Simulation summary

r2SCAN gives ordered Cs0.75Na0.25Pb in Pmmn a density ρ of 5.31 g/cc and a cohesive energy Ec of 2.16 eV/atom.
r2SCAN+rVV10 gives CsNaLa2O4 in P-1 a V/N of 19.1 Å^3/atom.
r2SCAN gives C2LaNi in I4_1md a magnetization M of 0.13 μ_B/atom.
a fit to the RPA's screening (on r2SCAN's bands) predicts that AlCsS4Si in I-4 has a range-separation parameter of 1.20 Å⁻¹.
r2SCANh gives LiMgP in P6_3mc a magnetization M of 0.00 μ_B/atom.
r2SCAN+rVV10 gives B2NbO6Rb in Pmn2_1 a compression modulus of 53 GPa.
r2SCAN+rVV10 predicts that V5O4F2 in P-3m1 has a density ρ of 5.26 g/cc and a cohesive energy Ec of 5.89 eV/atom.
HSEsol predicts that As3CsK2Zn3 in P-6m2 has a calculated bandgap energy of 1.11 eV.
DD-r2SCANH with spin-orbit coupling gives GaO6Sr2Ta in I4/m a DD-r2SCANH minimum direct gap minus fundamental gap of 0.00 eV.
r2SCAN gives B4Pa2Ru5 in Fmmm a V/N of 13.5 Å^3/atom.
r2SCAN predicts that BaBeO4Si in Cm has a shear modulus of 33 GPa and an E-modulus of 89 GPa.
rev-vdW-DF2 predicts that Bi3O4S2Y in Cm has a magnetization M of 0.00 μ_B/atom.
r2SCAN+rVV10 predicts that AuCl2Cs in Cccm has a density ρ of 5.17 g/cc and a cohesive energy Ec of 3.14 eV/atom.
r2SCAN gives B2Ni2U in Pmma a V/N of 11.4 Å^3/atom.
HSE06 gives BrFHg4O2 in P-1 a calculated bandgap energy of 2.46 eV.
PBE predicts that SnO in P63/m has a V/N of 21.6 Å^3/atom. As measured, SnO (P4/nmm) has a volume of 18.13 Å³/atom (296 K, diffraction).
PBEsol+DMFT at 600 K with a fixed double counting, paramagnetic gives Bi2K2OTi2 in I4/mmm (double counting: fixed, kelvin: 600) an energy gap from paramagnetic DMFT of 0.0 eV, a DMFT mass renormalization of 1.6, a γ_DMFT per f.u. of 17.7 mJ/(mol K²), a largest screened local moment along one axis from paramagnetic DMFT of 0.4 Bohr magnetons and a largest instantaneous local magnetic moment along one axis from DMFT of 1.58 Bohr magnetons.
r2SCAN gives Na2O6TcW in P2_1/c a density ρ of 6.23 g/cc, an energy above the lowest-energy combination of other phases of 33 meV/atom, a cohesive energy Ec of 5.45 eV/atom and a density of states at the Fermi level of 0.10 per eV per atom.
r2SCAN predicts that Be3PTi2 in P6_3/mmc (spin polarization neglected) has a density ρ of 3.87 g/cc, a cohesive energy Ec of 4.54 eV/atom and a density of states at the Fermi level of 0.498 per eV per atom.
PBE predicts that AlBe4PS4 in Imm2 has an enthalpy of formation of -0.92 eV/atom.
HSE06 predicts that HSSm in P-6m2 (remark: 4f levels left out) has a calculated direct gap Eg^dir of 3.09 eV.
r2SCAN gives Al3IrPt2Th3 in P-62m a magnetization M of 0.00 μ_B/atom.
PBEsol gives CuLiS4Zr2 in P2/m a magnetization M of 0.00 μ_B/atom.
r2SCAN+U predicts that LiMnPd2O6 in C2/m has a V/N of 11.6 Å^3/atom.
HSE06 gives KO2 in Immm a magnetization M of 0.00 μ_B/atom.
r2SCAN predicts that Co3CuGaSe5 in C222 has a calculated direct gap Eg^dir of 0.75 eV.
r2SCAN gives BiF6InLi2 in C222_1 an enthalpy of formation of -2.61 eV/atom.
r2SCAN gives Co3Be4As in R-3m a V/N of 9.4 Å^3/atom.
PBEsol predicts that LaPRu in P6_3/mmc has a density ρ of 7.52 g/cc and a density of states at the Fermi level of 0.92 per eV per atom.
r2SCAN gives Cr2F6K in Fm-3m a density ρ of 3.41 g/cc, an energy above the lowest-energy combination of other phases of 17 meV/atom, a cohesive energy Ec of 4.46 eV/atom and a density of states at the Fermi level of 0.25 per eV per atom.
r2SCAN+rVV10 predicts that Bi3Cs3HgMg2 in Pmmn has an enthalpy of formation of -0.54 eV/atom.
r2SCAN gives Co3P in Pnma a density ρ of 7.99 g/cc, an energy above the lowest-energy combination of other phases of 166 meV/atom, a cohesive energy Ec of 4.57 eV/atom and a density of states at the Fermi level of 0.76 per eV per atom.